Calculations on intermetallic TaCu5 (P-62m) (+2% uniaxial strain along [0001]) with r²SCAN yield a density of states within about 0.2 eV of the Fermi energy of 0.372 states/eV per atom, an E_strain of 3.470 meV atom⁻¹ and a uniaxial stress σ (positive in tension) of 4.763 GPa.
Calculations on the calcium cobalt nickel germanide CaCoNiGe2 (I-4m2) (-3% biaxial strain in the (001) plane, other dimensions held) with HSEsol yield a density of states within about 0.2 eV of the Fermi energy of 0.347 states/eV per atom, a spin polarization ratio near the Fermi energy of 21.48 % and a highest spin moment of any atom of 1.215 μB.
Calculations on TiRuAl5 (P4/mmm) (-1% biaxial strain in the (001) plane) with GGA-PBEsol yield a density of states within about 0.2 eV of the Fermi energy of 0.400 states/eV per atom, an E_strain of 2.184 meV atom⁻¹ and a mean in-plane stress (negative in compression) of -2.178 GPa.
Calculations on intermetallic Ca4Cu3Zn (Pmm2) with OFR2 yield a density of states within about 0.2 eV of the Fermi energy of 0.627 states/eV per atom.
Calculations on niobium hemicarbide (Nb2C) (P-3m1) with r²SCAN yield a density of states within about 0.2 eV of the Fermi energy of 0.331 states/eV per atom and a Fermi-surface average of vF of 3.376 10⁵ m/s.
Calculations on U2Fe2Sn (P4/mbm) with PBEsol+SOC yield a density of states within about 0.2 eV of the Fermi energy of 1.310 states/eV per atom.
With HSE, we obtain for HgPb3S3Se (Pmmm) a density of states within about 0.2 eV of the Fermi energy of 0.021 states/eV per atom.
Calculations on intermetallic NbCu7 (Fm-3m) with r²SCAN yield a density of states within about 0.2 eV of the Fermi energy of 0.428 states/eV per atom, a spin polarization ratio near the Fermi energy of 37.46 % and a highest spin moment of any atom of 0.943 μB.
With WC, we obtain for ordered AlTe0.5S0.5 (P4/mmm) a density of states within about 0.2 eV of the Fermi energy of 0.350 states/eV per atom and a Fermi-surface average of vF of 8.283 10⁵ m/s.
With vdW-DF-cx, we obtain for YCo2In (P63/mmc) a density of states within about 0.2 eV of the Fermi energy of 1.255 states/eV per atom, a spin polarization ratio near the Fermi energy of -46.94 % and a highest spin moment of any atom of 0.964 μB.
With r²SCAN, we obtain for the tantalum gallium carbide Ta5Ga2C3 (R-3m) a density of states within about 0.2 eV of the Fermi energy of 0.206 states/eV per atom.
Calculations on intermetallic Mo2Co5Rh (Amm2) (+3% biaxial strain in the (010) plane, other dimensions held) with HSE yield a density of states within about 0.2 eV of the Fermi energy of 0.470 states/eV per atom, a spin polarization ratio near the Fermi energy of 11.31 % and a highest spin moment of any atom of 1.937 μB.
Calculations on TiMnFe2Ir2Al2 (P-4m2) with GGA-PBEsol yield a density of states within about 0.2 eV of the Fermi energy of 0.572 states/eV per atom, a spin polarization ratio near the Fermi energy of 83.63 %, a highest spin moment of any atom of 2.888 μB, a MAE (positive for easy axis) of 0.083 meV atom⁻¹, a uniaxial magnetocrystalline anisotropy constant Ku (positive for easy axis) of 1.052 MJ/m³ and an orbital magnetic moment of the most magnetic element of 0.072 μB.
Calculations on intermetallic CaPt2Au4 (I4/mmm) (+2.4% uniaxial strain along [110], other dimensions held) with r2SCAN+SOC yield a density of states within about 0.2 eV of the Fermi energy of 0.424 states/eV per atom.
With LDA, we obtain for the hafnium gallium germanide Hf6Ga2Ge (P4/mmm) a density of states within about 0.2 eV of the Fermi energy of 1.004 states/eV per atom.
Calculations on AgIn2LaBi2 (P-3m1) with GGA-PBEsol yield a density of states within about 0.2 eV of the Fermi energy of 0.581 states/eV per atom.
Calculations on Li3SbTe4 (Cmmm) with GGA-PBEsol yield a density of states within about 0.2 eV of the Fermi energy of 0.212 states/eV per atom.
With MGGAC, we obtain for the iridium germanide Ir8Ge (I4/mmm) (+3% biaxial strain in the (110) plane) a density of states within about 0.2 eV of the Fermi energy of 1.126 states/eV per atom.
With v2-sregTM, we obtain for L10 FeNi2Ga a density of states within about 0.2 eV of the Fermi energy of 0.632 states/eV per atom, a Fermi-surface average of vF of 3.626 10⁵ m/s, a spin polarization ratio near the Fermi energy of -40.82 % and a highest spin moment of any atom of 2.642 μB.
Calculations on FePt6Hg (P4/mmm) with vdW-DF-C09 yield a density of states within about 0.2 eV of the Fermi energy of 0.821 states/eV per atom, a spin polarization ratio near the Fermi energy of -4.15 % and a highest spin moment of any atom of 3.155 μB.
Calculations on the calcium iron cobalt carbide CaFeCoC2 (I-4m2) with r²SCAN yield a density of states within about 0.2 eV of the Fermi energy of 0.393 states/eV per atom, a G_Hill of 79.18 GPa, an E_VRH of 200.4 GPa, an elastic stiffness constant C11 of 352.2 GPa, an elastic stiffness constant C12 of 108.4 GPa and an elastic stiffness constant C13 of 59.45 GPa.
Calculations on intermetallic Hf3Pd2In3 (P-62m) with r2SCAN+SOC yield a density of states within about 0.2 eV of the Fermi energy of 0.602 states/eV per atom.
Calculations on the calcium cobalt selenide Ca4CoSe5 (R-3m) with GGA-PBEsol yield a density of states within about 0.2 eV of the Fermi energy of 0.341 states/eV per atom, a spin polarization ratio near the Fermi energy of 90.39 % and a highest spin moment of any atom of 0.891 μB.
Calculations on intermetallic TaRhAl5 (P4/mmm) (on the lattice of ZrRhAl5) with WC yield a density of states within about 0.2 eV of the Fermi energy of 0.492 states/eV per atom.
Calculations on ScAgGa (P-62m) with BEEF-vdW yield a density of states within about 0.2 eV of the Fermi energy of 0.607 states/eV per atom.
Calculations on the calcium yttrium selenide CaYSe2 (P4/mmm) with r²SCAN yield a density of states within about 0.2 eV of the Fermi energy of 0.310 states/eV per atom, a Fermi-surface average of vF of 7.697 10⁵ m/s, a G_Hill of 43.13 GPa, an E_VRH of 106.9 GPa, a ΔE relative to R-3m of 3.95 meV atom⁻¹ and a Hill-averaged Poisson ratio of 0.239.
Calculations on the titanium vanadium chromium nitride TiVCr2N4 (Pmm2) with mBEEF yield a density of states within about 0.2 eV of the Fermi energy of 0.520 states/eV per atom, a spin polarization ratio near the Fermi energy of 36.06 % and a highest spin moment of any atom of 2.699 μB.
With LDA, we obtain for NpSbTe (P4/nmm) a density of states within about 0.2 eV of the Fermi energy of 2.843 states/eV per atom, a spin polarization ratio near the Fermi energy of 89.92 % and a highest spin moment of any atom of 3.641 μB.
Calculations on intermetallic Mo5Co (C2/m) with r²SCAN yield a density of states within about 0.2 eV of the Fermi energy of 0.836 states/eV per atom.
Calculations on SrRuO3 (Imma) (+2% biaxial strain in the (010) plane) with r²SCAN yield a density of states within about 0.2 eV of the Fermi energy of 0.270 states/eV per atom, a spin polarization ratio near the Fermi energy of -89.82 %, a highest spin moment of any atom of 1.438 μB and a mean in-plane stress (negative in compression) of 7.306 GPa. In experiments on SrRuO3 (Pnma), the ordered moment is 1.4 μB (for Ru, at a low temperature, by neutron diffraction, on a powder).
With GGA-PBEsol, we obtain for Ba2InO4 (I4/mmm) a density of states within about 0.2 eV of the Fermi energy of 1.064 states/eV per atom, a G_Hill of 43.64 GPa, an E_VRH of 113.4 GPa, an elastic stiffness constant C11 of 158.4 GPa, an elastic stiffness constant C12 of 53.74 GPa and an elastic stiffness constant C13 of 63.57 GPa.
With GGA-PBEsol, we obtain for LaFeSi (P4/nmm) a density of states within about 0.2 eV of the Fermi energy of 0.904 states/eV per atom.